Computed values

- dilithium nickel tetrafluoride (Li2NiF4) in #74: r2SCAN+U net magnetic moment 0.00 μB/atom
- MoRu2 in C2/m: r2SCAN net magnetic moment 0.00 μB/atom
- corundum (aluminium oxide): the Bethe-Salpeter equation (on r2SCAN's bands) binding energy of the lowest singlet exciton by the Bethe-Salpeter equation 0.513 eV, height of the lowest singlet exciton above the lowest triplet 101.2 meV, best-polarised oscillator strength of the first bright exciton 7.3 per nm³, total oscillator strength of the first bright exciton 2.45 per nm³, separation of the lowest singlet from the first that isn't dark 0.000 meV, height of the first bright exciton above the lowest singlet 0.000 meV; vs lab value: exciton binding = 0.13 eV (from a model of the critical points, by vacuum ultraviolet spectroscopy)
- CaAg2GeS4 in P-42m: Boltzmann equation in r2SCAN share of the lattice thermal conductivity that is tunnelling between modes at 300 K by the Boltzmann equation in r2SCAN 26.80 %, ratio of the best direction's lattice thermal conductivity to the worst's at 300 K by the Boltzmann equation in r2SCAN 1.36, lattice thermal conductivity in its worst direction at 300 K by the Boltzmann equation in r2SCAN 0.58 W/(m K), mean width of the phonons, as a share of their frequency, at 300 K by the Boltzmann equation in r2SCAN 6.60 %, mean lattice thermal conductivity at 300 K by the Boltzmann equation in r2SCAN 0.72 W/(m K)
- Mg4SrGe2 in #136: r2SCAN, harmonic top of the phonon spectrum by r2SCAN 294 cm⁻¹, lowest phonon among the waves that double the cell (negative if imaginary) by r2SCAN 54 cm⁻¹, ratio of the lowest phonon gap's upper edge to its lower (1 if there is no gap) by r2SCAN 1, root-mean-square displacement of Ge along one axis at 0 K by r2SCAN 0.0459 Å, mean frequency of Ge's vibrations by r2SCAN 126 cm⁻¹, mean force constant of Ge by r2SCAN 78 N/m
- gallium orthotantalate (GaTaO4) in #30, (110) surface: r2SCAN surface energy 1.64 J/m2
- Cu2Y3Ge4 in #12: r2SCAN bulk modulus 94 GPa
- SrCa3O4 in Pm-3m, (100) surface: r2SCAN surface energy 0.68 J/m2
- Sc2GeO5 in #15: HSE06 calculated band gap 6.18 eV
- AgZn3GaS5 in P1: HSE06 electronic permittivity 5.33, lowest optical vibration at Γ 50 cm⁻¹, highest vibration at Γ, with the longitudinal shift 385 cm⁻¹
- AgAl3 in Pmmn: r2SCAN net magnetic moment 0.00 μB/atom
- SnGa2Te(110) surface in #122: r2SCAN surface energy 0.49 J/m2